* PaCl5 in C2/c: optB86b-vdW binding energy of chains 150 meV/Å, free chain's energy above the lowest solid 150 meV/Å
* MnAl$_{2}$ in I4/mmm: r2SCAN meta-GGA volume 14 Å³ per atom
* ErMoB4 in Pbam, #55: r2SCAN meta-GGA density 8.15 g/cm³, energy above competing phases -44 meV/atom
* ScAuSi in P$\bar{6}$m2: r2SCAN meta-GGA bulk modulus 125 GPa
* rhombohedral FeF3 in R-3c: r2SCAN meta-GGA net magnetic moment 0.0 μB per atom
* Ag$_{2}$I$_{3}$Br in P$\bar{1}$: r2SCAN+rVV10 computed band gap 1.0 eV
* Ti3S in I-4: r2SCAN meta-GGA volume 15 Å³ per atom
* fcc Fe in Fm-3m: r2SCAN meta-GGA volume 12 Å³ per atom [experiment: volume 11.89 Å³/atom (diffraction)]